Calculated properties

Within HSE06, EuMg₆In₂ in P4/mmm is found to have a formation energy of -0.17 eV/atom.
TaVIr₆Al₄ in I4/mmm was studied in r²SCAN, where its lowest optical phonon at the zone centre (negative if imaginary) equals 87.18 cm⁻¹.
γ-H4NBr in P4/nmm was studied in HSE06+D3, where its lowest optical phonon at the zone centre (negative if imaginary) equals 73.97 cm⁻¹.
Within PBEsol, PdNi₂Sn₄ in R3̄m (at 4 GPa) (remark: without LO-TO splitting) is found to have a highest zone-center phonon of 234 cm-1.
Y₂InN in P6₃/mmc was studied in PBEsol, where its elastic constant C33 equals 171.6 GPa, its elastic constant C44 equals 49.75 GPa, its Poisson's ratio (Hill average) equals 0.254, its longitudinal speed of sound in a polycrystal equals 5.107 km/s, its transverse speed of sound in a polycrystal equals 2.933 km/s and its elastic Debye temperature equals 353.8 K.
Within HSE06, Ca₂PdO₄ in Cmmm is found to have a density of 4.164 g/cm³, a mean distance to the nearest neighbour of 2.121 Å, a lattice constant a of 6.816 Å, a lattice constant b of 9.199 Å, a lattice constant c of 3.187 Å and a mean distance from the Ca site to its 6 nearest neighbours of 2.346 Å.
Within PBEsol, In₂Te₅ in I4/m (-4.5% biaxial strain in the (001) plane) (remark: doubtful) is found to have a static dielectric constant of 30.6.
Within HSE06, 3R-AgInO₂ (-1% uniaxial strain along [11-20]) is found to have a volume of 14.7 Å³/atom. Experimentally, unstrained AgInO2 (R-3m) has a volume of 14.63 Å³/atom (diffraction).
Te in P3₁21 (at 2 GPa) was studied in B1WC, where its volume equals 30.7 Å³/atom. As measured, Te (P3121) at ambient pressure has a volume of 33.99 Å³/atom (diffraction).
Within PET-OMat-S (machine-learned potential), YZn4Ag in F-43m is found to have a lowest optical phonon at the zone centre (negative if imaginary) of 56.62 cm⁻¹.
YGa₄AlP₆ in P3m1 was studied in r²SCAN, where its hole mass (harmonic mean over directions) equals 0.378 m_e.
In3GaAs3Bi in R3m was studied in PBEsol, where its formation energy equals -0.13 eV/atom.
C54 TiGe₂ was studied in optB88-vdW, where its theoretical band gap equals 0.00 eV. Experiment gives it a band gap of 0 eV (metallic, no gap).
A15 Nb₃In (at 12 GPa) was studied in MS0, where its volume equals 17.3 Å³/atom. In the lab, Nb3In (Pm-3n) at ambient pressure shows a volume of 18.64 Å³/atom (diffraction).
B20 PtAl in P213 was studied in optPBE-vdW (remark: without LO-TO splitting), where its highest zone-center phonon equals 318 cm-1.
AlSb in P6₃/mmc was studied in AM05, where its formation energy equals 0.03 eV/atom. Measurements on AlSb (F-43m) find a formation enthalpy of -50.4 kJ/mol.
LaScAsTe in R3m was studied in PBEsol, where its formation energy equals -1.46 eV/atom.
Ga3AlN2P2 in Cm was studied in PBEsol (remark: without LO-TO splitting), where its highest zone-center phonon equals 559 cm-1.
Within r²SCAN, CsK4F5 in C2/m is found to have an electron effective mass of 0.51 m_e.
BaPdAgSnGe in Imm2 was studied in MS-PBEl, where its formation energy equals -0.54 eV/atom.
WRu₃Cu₂ in P4/mmm (on the lattice of WPt3Cu2) was studied in PBEsol, where its density of states within about 0.2 eV of the Fermi level equals 1.428 states/eV per atom, its Drude plasma energy (mean over directions) equals 5.728 eV, its Drude plasma energy (in the basal plane) equals 6.459 eV, its Drude plasma energy (along c) equals 3.870 eV, its resistivity times mean free path, ρλ (mean over directions) equals 5.761 10⁻¹⁶ Ω m² and its resistivity times mean free path, ρλ (in the basal plane) equals 4.622 10⁻¹⁶ Ω m².
Within PBEsol, Na4Ni5Pd in Cm is found to have a magnetic moment of 0.19 μB/atom.
In4AlP2Sb3 in R3m was studied in HISS, where its electron effective mass equals 0.07 m_e.
RhCuTe₄ in P2/m (at 8 GPa) was studied in r²SCAN, where its volume equals 22.1 Å³/atom.
ordered CuIn₀.₅Ga₀.₅SeS in Fmm2 was studied in PBEsol, where its formation energy equals -0.49 eV/atom.
Within PBEsol, CuGaSeTe in I212121 is found to have a volume of 24.1 Å³/atom.
La2RuSe in R-3m was studied in HSE06, where its formation energy equals -1.08 eV/atom.
La2CdCuSi2 in P-6m2 was studied in HSE06, where its theoretical band gap equals 0.00 eV.
cubic Laves phase ScNi₂ was studied in mBEEF, where its density of states within about 0.2 eV of the Fermi level equals 0.666 states/eV per atom.
Within PET-MAD-S 1.6 (machine-learned potential), Sr2CuO3 in Immm (-2% uniaxial strain along [001]) (remark: without LO-TO splitting) is found to have a highest zone-center phonon of 512 cm-1.
ZnCd4SSe4 in Imm2 (+1.5% shear strain between [100] and [010]) was studied in HSE06 (remark: without LO-TO splitting), where its highest zone-center phonon equals 271 cm-1.
AlCoRuNi in Pmmm was studied in PBEsol, where its Poisson's ratio (Hill average) equals 0.318, its longitudinal speed of sound in a polycrystal equals 6.279 km/s, its transverse speed of sound in a polycrystal equals 3.244 km/s and its elastic Debye temperature equals 472.8 K.